First-principles data

With DFT (PBEsol), we obtain for Al6SbP2As3 (P31m) an average electron effective mass of 0.30 mₑ.
Calculations on InGaAl2O6 (Cm) with DFT (PBEsol) yield a θD from the mean sound velocity of 547.3 K.
With PET-MAD-S 1.6+D3(BJ) (machine-learned potential), we obtain for a rock-salt sodium hydride(001) slab (7.2 Å thick) a specific surface energy of 0.4 J m-2.
Calculations on a Mg2Ag(001) slab (I4/mmm) (20.2 Å thick) with PBE+D2 yield a work function Φ of 3.3 eV.
With DFT (PBEsol), we obtain for AgIr (P4/mmm) a mean density of states in a window of roughly ±0.4 eV centred on EF of 1.297 states/eV per atom, a spin polarization ratio near the Fermi energy of -9.90 % and a highest spin moment of any atom of 0.521 Bohr magnetons.
Calculations on WMoC (P3m1) with WC (remark: doubtful: it includes the strain energy of another functional's geometry) yield a ΔHf of -0.1 eV atom⁻¹.
Calculations on Na2ZnHgH6 (Fm-3m) with DFT (PBE) yield a volume per atom of 11 Å³ per atom.
Calculations on the (001) surface of Pt2Mo-type VNi2 (Immm) (15.0 Å film) with r2SCAN meta-GGA (remark: doubtful: it includes the strain energy of another functional's geometry) yield a specific surface energy of 3.0 J m-2.
Calculations on a (100)-oriented film of Pd2PtCo3O6 (about 13 Å thick, orientation given in the ordered crystal's axes, with sulfur in place of the outermost oxygen) with DFT (PBE) yield a work function Φ of 5.1 eV.
With LAK, we obtain for a two-dimensional (2D) nanosheet of AlInTeSe (remark: doubtful: it includes the strain energy of another functional's geometry) a ΔHf of -0.6 eV atom⁻¹.
With DFT-LDA, we obtain for a two-dimensional (2D) nanosheet of antimony trisulfide (R-3m) (layer count 2) a conduction band minimum below the vacuum level of 5.5 eV.
Calculations on Mg2Zn2TeSe3 (R3m) with DFT (PBEsol) yield a volume per atom of 26 Å³ per atom.
With r2SCAN+D3(BJ), we obtain for a two-dimensional (2D) nanosheet of 4Ha-niobium diselenide (1L) a calculated bandgap energy of 0.0 eV. When bulk NbSe2 (P-6m2) is measured, the band gap is 0 eV (a metal, no gap).
Calculations on cubic K2PtBr6 (Fm-3m) with r2SCAN meta-GGA yield a calculated min. direct gap of 1.337 eV.
Calculations on a neutral vacancy on the N sublattice (V(N)) (site 5 of 8) in GeSi2N4 (Pm) (supercell size: 28 atoms) with RPBE (remark: doubtful) yield a net μ_spin per cell of 0.216 Bohr magnetons and a highest spin moment of any atom of 0.055 Bohr magnetons.
With DFT-LDA, we obtain for a two-dimensional (2D) nanosheet of hafnium ditelluride (P-3m1) (layer count 2) a mean density of states in a window of roughly ±0.2 eV centred on EF of 0.286 states/eV per atom.
With revTPSS, we obtain for a marcasite-type ruthenium diantimonide(100) slab (Pnnm) (9.0 Å thick) a work function Φ of 4.6 eV.
With DFT-LDA, we obtain for the (11-20) surface of MoP (P-6m2) (8.1 Å film) a mean density of states in a window of roughly ±0.2 eV centred on EF of 0.960 states/eV per atom.
With DFT (PBE), we obtain for Zn on the Al site (Zn(Al)) in Mo4Al2CN (P-3m1) (doped with 25% zinc) a mean density of states in a window of roughly ±0.4 eV centred on EF of 0.705 states/eV per atom.
Calculations on Ge4TeSe3 (R3m) with r2SCAN meta-GGA (remark: doubtful: it relaxed to a cell whose proportions differ from the given one's by over 8%) yield a θD from the mean sound velocity of 218.9 K.
With HSE06 hybrid DFT, we obtain for a Ge2BiSbTe5(010) slab (Cm) (6.2 Å thick) (remark: doubtful: differences from other cells or methods may come from unequal k-meshes, smearings or other settings) a conduction band minimum below the vacuum level of 3.8 eV.
Calculations on a neutral Mo antisite on the W site (Mo(W)) in WMoSTe3 (P3m1) (24 atoms per supercell, pure elements as reference) with DFT (PBE) (remark: doubtful: it includes the strain energy of another functional's geometry) yield a defect formation energy of -0.5 eV.
With r2SCAN meta-GGA, we obtain for a TiTaC2(110) slab (P4/mmm) (4.4 Å thick) a mean nearest-neighbor separation of 2.137 Å, a slab thickness d between the centres of the outermost atoms of 2.268 Å and a shortest interatomic distance of 2.126 Å.
Calculations on a hafnium titanate(001) slab (P21) (10.1 Å thick) with DFT (PBEsol) yield a mean nearest-neighbor separation of 1.962 Å, a slab thickness d between the centres of the outermost atoms of 9.316 Å and a shortest interatomic distance of 1.891 Å.
With DFT-LDA, we obtain for a neutral Li interstitial in 2H-SiC (P63mc) (under -0.75% of biaxial strain in the (0001) plane, 48-atom cell, Si-rich) (remark: doubtful: it includes the strain energy of another functional's geometry) a defect formation energy of 2.8 eV.
With rigid-ion Morse (force field), we obtain for the (001) surface of MgZn2O3 (Immm) (4.5 Å film) a specific surface energy of 2.0 J m-2.
With r2SCAN meta-GGA, we obtain for a SnPbSi4Ge6(010) slab (Cm) (6.1 Å thick) (remark: doubtful: it includes the strain energy of another functional's geometry) a specific surface energy of 1.1 J m-2.
With r2SCAN meta-GGA, we obtain for a W3MoSi8(010) slab (Cmmm) (7.9 Å thick) a specific surface energy of 2.6 J m-2.
Calculations on Tl2Ga2SeTeS2 (Pma2) with PET-OMAD-S (machine-learned potential) yield a volume per atom of 25 Å³ per atom.
With r2SCAN meta-GGA, we obtain for Cd substituting for In in corundum-type In2O3 (R-3c) (12.5% Cd) a net μ_spin per cell of 0.996 Bohr magnetons and a highest spin moment of any atom of 0.149 Bohr magnetons.
With revPBE+D3(BJ), we obtain for a two-dimensional (2D) nanosheet of β-gallium(II) sulfide (P63/mmc) (1L) an ionization potential of 6.1 eV. In the lab, GaS (P63/mmc) shows an ionisation energy of 6.5 eV (ultraviolet photoemission in ultrahigh vacuum).
With r2SCAN+rVV10, we obtain for a MgZnO2(11-20) slab (P3m1) (9.8 Å thick) (remark: doubtful: it includes the strain energy of another functional's geometry) a specific surface energy of 1.5 J m-2.